- tetragonal Cd4SeSPo2 (I-4, no. 82): HSE06 hybrid DFT formation energy -0.6 eV atom⁻¹
- trigonal VSnAsO6 (P312, no. 149): DFT (PBEsol) (remark: not the ground state) formation energy -1.7 eV atom⁻¹
- cubic PbNi2Sc (Fm-3m, no. 225): HSE06 hybrid DFT formation energy -0.4 eV atom⁻¹
- orthorhombic PdMg2O4 (Cmmm, no. 65): RPA@r2SCAN formation energy -2.0 eV atom⁻¹
- rhombohedral Zn4MgS2Se3 (R3m, no. 160): r2SCAN meta-GGA formation energy -1.0 eV atom⁻¹
- W3Te4S2 (P1): rev-vdW-DF2 (remark: doubtful: it includes the strain energy of another functional's geometry) formation energy -0.3 eV atom⁻¹
- YPd4Ag (F-43m): HSE06 hybrid DFT formation energy -0.7 eV atom⁻¹
- orthorhombic Nb2CaSrB8 (Immm, no. 71): BEEF-vdW formation energy -0.5 eV atom⁻¹
- NiB (Cmcm): DFT (PBEsol) formation energy -0.3 eV atom⁻¹ [experiment: formation enthalpy = -46 kJ/mol (quoted from thermochemical reference data)]
- monoclinic MoNb2O8 (Cm, no. 8): DFT (PBEsol) formation energy -2.4 eV atom⁻¹
- VW (Pm-3m): DFT (PBEsol) formation energy -0.1 eV atom⁻¹
- hexagonal SrBa (P6_3/mmc, no. 194): r2SCAN+SOC formation energy 0.0 eV atom⁻¹